evGW0@r2SCAN run on chalcopyrite CuInS₂ in I4̄2d, #122, (001) in-plane biaxial strain of +2% finished: calculated smallest direct gap = 0.455 eV [lab value: unstrained CuInS2 (I-42d): band gap = 1.56 eV (powder, optical transmission)]
DFT (PBEsol) run on Al₂As₃B in I4̄m2, #119 finished: calculated smallest direct gap = 0.812 eV
HSE06 hybrid DFT run on AlScSe₃TeZn in P1, #1, in the ZnGaAlSe₃Te lattice finished: calculated smallest direct gap = 2.699 eV
HISS run on Au2TeS3 in Cc finished: calculated smallest direct gap = 1.891 eV
HLE17 run on Al₃As₃InP in P3m1, #156 finished: calculated smallest direct gap = 1.428 eV
HSE06 hybrid DFT run on AlGa3P4 in P3m1 finished: calculated smallest direct gap = 2.289 eV
HSE06 hybrid DFT run on AlReSn in I4mm, #107 finished: calculated smallest direct gap = 1.531 eV
RS-DDH run on AuAl2S3I in Cm finished: calculated smallest direct gap = 2.731 eV
r2SCAN+D3(BJ) run on F₇LuRbY in Amm2, #38 finished: calculated smallest direct gap = 6.830 eV
r2SCANh run on GeSi₂ in Imm2, #44 finished: calculated smallest direct gap = 1.725 eV
HSE06 hybrid DFT run on Mg3Cd2HgSe6 in P3m1 finished: calculated smallest direct gap = 1.494 eV
mBJ run on Pb2SnSSe2 in P-3m1, +2% biaxial strain in the (10-10) plane, other dimensions held finished: calculated smallest direct gap = 0.733 eV
HSE06 hybrid DFT run on Cu₂Na₂SSe in Amm2, #38 finished: calculated smallest direct gap = 2.130 eV
HSE06 hybrid DFT run on beta-Ga2O3 in C2/m, -1.6% uniaxial strain along [100] finished: calculated smallest direct gap = 4.188 eV [lab value: unstrained Ga2O3 (β, C2/m): smallest direct gap = 4.9 eV (ARPES)]
HISS run on Al₂PSb in Cm, #8 finished: calculated smallest direct gap = 1.751 eV
r2SCANh+SOC run on CdZn4Se4Te in R3m finished: calculated smallest direct gap = 0.472 eV